Computed values

According to r2SCAN+rVV10, Pd₃Cs₂S₄ in Fmmm has a V/N of 26 Å³ per atom. When Pd3Cs2S4 (C2/m) is measured, the volume is 25.94 Å³/atom (diffraction).
At the r2SCAN level, luzonite Cu₃AsS₄ (300 K) shows a median heat-carrier MFP of 86 nm, a median vg of heat-carrying phonons of 2.6 km/s and a median heat-carrier lifetime of 31 ps.
According to HSE06 + SOC, holes in lithium orthothiophosphate in Pmn2₁ has a maximum PF/τ at 300 K of 8.9 ×10¹⁰ W/(m K² s), a maximum PF/τ at 600 K of 18 ×10¹⁰ W/(m K² s) and a maximum PF/τ at 900 K of 22 ×10¹⁰ W/(m K² s).
At the r2SCAN level, O 1s in Nb₆Mg₃O₁₁ in P3̄m1 (reference: IrO2, in space group 136) shows a binding energy relative to the valence band maximum of 530.71 eV, a core-level binding energy shift of 0.71 eV, an initial-state contribution to the binding energy shift of -0.50 eV and a core-hole screening contribution to the binding energy shift of 1.21 eV.